DFT results

| crystal | space group | system | functional | remark | result | lab value |
|---|---|---|---|---|---|---|
| SnGeS3 | No. 14 | - | r²SCAN+rVV10 | - | unit-cell parameter a 7.303 Å; b-axis length 10.11 Å; unit cell dimension c 6.857 Å; density 3.909 g/cm3; average nearest-neighbor distance 2.297 Å; lattice angle β of the conventional cell 105.1 ° | b = 10.22, c = 6.873 Å (on the paper's own axes), density 3.879 g/cm³ (monoclinic, calculated from X-ray cell) |
| VMoW2Te8 | No. 25 | - | HISS | - | maximum local spin moment 1.954 μB | - |
| Al2Ba3Ge4 | No. 12 | - | PBEsol | - | bulk modulus B 47 GPa | - |
| In8P6AsSb | No. 38 | neutral In vacancy (next to 4 P), supercell size: 32 atoms | r2SCAN | - | average displacement of first-nearest-neighbor atoms away from the defect site -0.138 Å; max. displacement of host atoms 0.150 Å | - |
| Al5Fe2Ti | No. 139 | (100)-oriented surface, 7.8 Å thin film | HSE12s | - | WF 4.39 eV | - |
| Fe8In | C2/m | - | PBEsol | - | magnetic moment 2.01 μB per atom | - |
| Cs4Cl3F | No. 221 | - | PBEsol | doubtful: the cell and its end members may not have kept one structure | CsF–CsCl mixing energy (Fm-3m endmembers as reference) 57.24 meV atom⁻¹ | - |
| GaAlAg2STe3 | No. 1 | - | PBEsol | doubtful | static relative permittivity 12.3 | - |
| AlIn5As4Sb2 | No. 156 | Zn-on-In substitution (site 2 of 5), on 1 of 15 sublattice sites | GAM | - | calculated energy of the lowest unoccupied state relative to the highest occupied state 0.000 eV | - |
| ZrO2 | Pca21 | - | HSE06 | - | calculated largest eigenvalue gap in the neighborhood of the Fermi level 5.500 eV; calculated energy of the lowest unoccupied state relative to the highest occupied state 5.500 eV | ZrO2 (phase not stated): band gap 5.8 eV |
| Rb2NiBr4Cl2 | I4/mmm | - | PBEsol | - | bulk modulus B 14 GPa | - |
| W5Sc | No. 12 | - | PBEsol | - | calculated electronic band gap 0.00 eV | - |
| FeSi | Pm-3m | As substituting for Si, 1 in 16 | HSE06 | - | DOS within ~0.4 eV of EF 0.108 states/eV per atom | - |
| ZrCu2S3 | No. 11 | nanosheet, thickness 1 layer | LDA | - | IP 5.56 eV | - |
| ZrScP2 | No. 123 | As-on-P substitution (next to 2 Sc and 4 Zr), on 1 of 16 sublattice sites | HSE06 | doubtful: it includes the strain energy of another functional's geometry | substitution energy E_sub 0.40 eV | - |
| InPd2Ti | No. 194 | (10-10)-oriented surface, 3.8 Å thin film | optPBE-vdW | - | DOS within ~0.2 eV of EF 1.412 states/eV per atom | - |